Calculated properties

Compound	Symmetry	System	Functional	Result	experiment
dinickel boride (Ni₂B)	C2/m	-	DFT (PBEsol)	min. optical phonon freq. at Γ (imag. as negative) 191.1 cm-1	-
SbI₃Br₂Cl₆	P1̄	under an applied pressure of 3 GPa	r²SCAN+D3(BJ)	min. optical phonon freq. at Γ (imag. as negative) 53.69 cm-1	-
AuSbSe₂	R3̄m	-	PET-OMAD-S (machine-learned potential)	min. optical phonon freq. at Γ (imag. as negative) 32.66 cm-1	-
Mg₂Pd₃Sn intermetallic	P3̄m1	-	DFT (PBEsol)	min. optical phonon freq. at Γ (imag. as negative) 84.59 cm-1; e-ph resistivity at 300 K (I ∥ ab) 8.805 μΩ-cm; phonon resistivity ρph parallel to c at T = 300 K 8.333 μΩ-cm; electron-phonon interaction constant lambda 0.333; electron mean free path λ (300 K) 13.04 nm	-
ScIn2GaO6	P-6m2	-	DFT (r2SCAN)	min. optical phonon freq. at Γ (imag. as negative) 80.40 cm-1; directionally averaged lattice thermal conductivity κL at 300 K 13.20 W m-1 K-1; lattice thermal conductivity perpendicular to the c axis at 300 K 14.14 W m-1 K-1; c-axis phonon thermal conductivity κph at T = 300 K 11.32 W m-1 K-1; average lattice thermal conductivity of the isotopically pure crystal at 300 K 13.23 W m-1 K-1	-
L12 TiAl3	Pm-3m	+0.5% uniaxial strain along [110]	DFT (PBEsol)	min. optical phonon freq. at Γ (imag. as negative) 259.9 cm-1	-
Mo₃Ni intermetallic	Pm3̄n	-	DFT (r2SCAN)	min. optical phonon freq. at Γ (imag. as negative) 110.3 cm-1	-
barium lead tungsten oxide (BaPbWO₆)	P312	-	DFT (PBEsol)	min. optical phonon freq. at Γ (imag. as negative) 29.03 cm-1; mean clamped-ion dielectric constant 5.074; orientationally averaged refractive index in the long-wavelength limit 2.253	-
TiRh₂Ni intermetallic	P4/mmm	-	SevenNet-l3i5 (machine-learned potential)	min. optical phonon freq. at Γ (imag. as negative) 98.55 cm-1	-
AlNbO4	F-43m	-	optB88-vdW	min. optical phonon freq. at Γ (imag. as negative) -43.46 cm-1	-
NbAu4	I4/m	-	PET-OMat-S (machine-learned potential)	min. optical phonon freq. at Γ (imag. as negative) 69.23 cm-1	-
2H-molybdenum ditelluride	-	-	r²SCAN+rVV10	min. optical phonon freq. at Γ (imag. as negative) 23.60 cm-1; directionally averaged lattice thermal conductivity κL at 300 K 18.56 W m-1 K-1; lattice thermal conductivity perpendicular to the c axis at 300 K 26.52 W m-1 K-1; c-axis phonon thermal conductivity κph at T = 300 K 2.647 W m-1 K-1; average lattice thermal conductivity of the isotopically pure crystal at 300 K 19.85 W m-1 K-1	thermal conductivity = 2.5 W/(m K) (single crystal, along c, 300 K, TDTR), thermal conductivity = 19 W/(m K) (single crystal, in the basal plane, 300 K, beam-offset TDTR)
VSiO₂	R3̄m	-	DFT (PBEsol)	min. optical phonon freq. at Γ (imag. as negative) 200.8 cm-1	-
BaCaZn₂In₂ intermetallic	P3̄m1	-	DFT (r2SCAN)	min. optical phonon freq. at Γ (imag. as negative) 60.43 cm-1	-
Mg₂CdPt₃Zn₂ intermetallic	Immm	-	SevenNet-0 (machine-learned potential)	min. optical phonon freq. at Γ (imag. as negative) 55.76 cm-1	-
Na2TeCl4I2	I4/m	-	DFT (r2SCAN)	min. optical phonon freq. at Γ (imag. as negative) -36.44 cm-1; mean clamped-ion dielectric constant 5.960; orientationally averaged refractive index in the long-wavelength limit 2.441	-